PBEsol predicts that Cd_In in CuAu-I AlInAs2 (doped with 12.5% cadmium, biaxially strained by +2.4% in the ordered crystal's own (001) plane) has a lattice parameter a of 4.258 angstrom, a c-axis length of 5.706 angstrom, a ⟨dNN⟩ (dopant site, 4-fold coordination) of 2.614 angstrom and a relative change in mean atomic volume of 0.033 %.
PBE+D3(BJ) predicts that HfS3 (hafnium trisulfide) (space group P21/m, no. 11) (at a (001) biaxial strain of +1.5%) has a lattice parameter a of 5.121 angstrom, a lattice constant b of 3.626 angstrom and a c-axis length of 8.805 angstrom. Experiment gives HfS3 (P21/m) a = 5.092, b = 3.595, c = 8.967 Å (diffraction, on the paper's own axes).
PBE gives O_N (next to 3 Hf and 3 Zr) in Hf2Zr2CN3 (space group R3m, no. 160) (1/12 substitution) a lattice parameter a of 3.254 angstrom, a c-axis length of 31.83 angstrom, a ⟨dNN⟩ (dopant site, 6-fold coordination) of 2.358 angstrom and a relative change in mean atomic volume of 0.122 %.
LDA predicts that α-quartz GeO2 (space group P3221) has a lattice parameter a of 4.889 angstrom, a c-axis length of 5.626 angstrom, a density of 4.476 g cm⁻³, an average nearest-neighbor distance of 1.741 angstrom and a shortest interatomic distance of 1.741 angstrom. Experimentally, it has a = 4.987, c = 5.652 Å (alpha-quartz type, 300 K, diffraction) and a density of 4.28 g/cm³ (hexagonal quartz-like).
r2SCAN gives HfNb3C4 (space group R-3m, no. 166) a lattice parameter a of 3.192 angstrom and a c-axis length of 31.31 angstrom.
PBE predicts that Cd3Zn2S4Se (space group Cm, no. 8) has a lattice parameter a of 7.065 angstrom, a lattice constant b of 4.079 angstrom and a c-axis length of 17.06 angstrom.
PBEsol gives Sc2InN3 (space group P21/m, no. 11) a lattice parameter a of 5.520 angstrom, a lattice constant b of 3.218 angstrom, a c-axis length of 7.846 angstrom, a density of 5.880 g cm⁻³, an average nearest-neighbor distance of 2.223 angstrom and a conventional-cell β of 90.48 degrees.
PBE gives Mn_Fe in FePt2Ni (space group P4/mmm, no. 123) (25% Mn doping) a lattice parameter a of 3.866 angstrom, a c-axis length of 3.698 angstrom, a ⟨dNN⟩ (dopant site, 12-fold coordination) of 2.708 angstrom and a relative change in mean atomic volume of 0.556 %.
PBEsol predicts that Al_Cd (site 3 of 6) in Cd2SSe (space group P3m1, no. 156) (1/18 substitution) has a lattice parameter a of 4.215 angstrom, a c-axis length of 20.55 angstrom, a ⟨dNN⟩ (dopant site, 4-fold coordination) of 2.343 angstrom and a relative change in mean atomic volume of -0.489 %.
r²SCAN+D3(BJ) gives I_S (site 1 of 3) in TaMoS3Se (space group P3m1, no. 156) (1/12 substitution) a lattice parameter a of 3.298 angstrom, a c-axis length of 12.72 angstrom, a ⟨dNN⟩ (dopant site, 3-fold coordination) of 2.834 angstrom and a relative change in mean atomic volume of 3.634 %.
PBE gives F_O (site 2 of 2) in GeSiO4 (space group C2221, no. 20) (1/16 substitution) a lattice parameter a of 7.478 angstrom, a lattice constant b of 7.131 angstrom, a c-axis length of 7.379 angstrom, a ⟨dNN⟩ (dopant site, 2-fold coordination) of 2.107 angstrom and a relative change in mean atomic volume of 6.915 %.
r2SCAN gives FePtPd2Ni4 (space group P4mm, no. 99) a lattice parameter a of 3.721 angstrom and a c-axis length of 7.243 angstrom.
PBE gives MgHgF4 (space group Cmmm, no. 65) (-0.8% (100) epitaxial strain, {110} in tetragonal indexing) a lattice parameter a of 7.213 angstrom, a lattice constant b of 7.246 angstrom and a c-axis length of 3.274 angstrom.
PBEsol gives HfTi3Si4 (space group Pm, no. 6) a lattice parameter a of 5.035 angstrom, a lattice constant b of 3.651 angstrom and a c-axis length of 6.566 angstrom.
PBEsol predicts that C_N (next to 1 Ga and 3 In) in In2GaN3 (space group P63mc, no. 186) (5.56% C doping) has a lattice parameter a of 3.415 angstrom, a c-axis length of 16.84 angstrom, a ⟨dNN⟩ (dopant site, 4-fold coordination) of 2.083 angstrom and a relative change in mean atomic volume of 0.455 %.
PBE+D3(BJ) predicts that InGaSe2 (space group R3m, no. 160) has a lattice parameter a of 3.897 angstrom and a c-axis length of 24.36 angstrom.